DFT results

| Formula | Symmetry | System | Functional | Result | experiment |
|---|---|---|---|---|---|
| Mn2BiSb | P-6m2 | - | r²SCAN with spin-orbit coupling in second variation | μ_orb of the most magnetic atom (r2SCAN) 0.042 μ_B | - |
| Mn2VO5 | #15 | - | DFT (r2SCAN) | site magnetic moment (max.) 3.94 μ_B; magnetization 0.00 T; energy advantage of parallel spin alignment over the best alternative arrangement -37 meV per magnetic atom | - |
| U2ZnGa3 | #194 | - | DFT (r2SCAN) | site magnetic moment (max.) 1.84 μ_B; magnetization 0.00 T; spin polarization ratio at the Fermi energy (absolute value) 0.00 %; energy advantage of parallel spin alignment over the best alternative arrangement -93 meV per magnetic atom | - |
| YSnVS5 | #11 | - | r²SCAN+rVV10 | formation energy from the elements -1.29 eV atom⁻¹ | - |
| CrAgIn8 | Cmcm | - | DFT (r2SCAN) | site magnetic moment (max.) 3.19 μ_B; magnetization 0.00 T; spin polarization ratio at the Fermi energy (absolute value) 0.00 % | - |
| LiNO3 | P6122 | - | DFT (r2SCAN) | calculated E_gap 4.17 eV | - |
| Ti4B2N | #4 | - | DFT (r2SCAN) | shear modulus G 158 GPa; tensile modulus 379 GPa | - |
| Zn2OTe | #115 | - | r²SCAN+rVV10 | density ρ 6.16 g/cm³; decomposition energy ΔEd (compound minus competing phases) 321 meV/atom; atomization energy per atom 2.96 eV atom⁻¹; Fermi-level density of states 0.07 per eV per atom | - |
| NbMo2N3 | #31 | - | DFT (r2SCAN) | calculated E_gap 0.00 eV | - |
| Zn4B6O13 | I-43m | - | DFT (r2SCAN) | bulk modulus 200 GPa | bulk modulus = 196 GPa (from ultrasonic elastic constants) |
| Sr2ZnTl2Sn | #8 | - | DFT (r2SCAN) | cell volume per atom 28.9 Å³/atom | - |
| B20 MnSi | P213 | (110) surface | DFT (r2SCAN) | vacuum work function 4.93 eV | - |
| Ca2PdZrO6 | P21/c | - | DFT (r2SCAN) | density ρ 5.13 g/cm³; decomposition energy ΔEd (compound minus competing phases) 17 meV/atom; atomization energy per atom 5.73 eV atom⁻¹ | - |
| Zr8Cr7Si15 | #5 | - | DFT (r2SCAN) | formation energy from the elements -0.57 eV atom⁻¹ | - |
| Zr3B2 | P4/mbm | - | DFT (r2SCAN) | cell volume per atom 15.2 Å³/atom | - |
| Na7NbO6 | #198 | - | hybrid DFT (HSE06) | calculated E_gap 3.46 eV | - |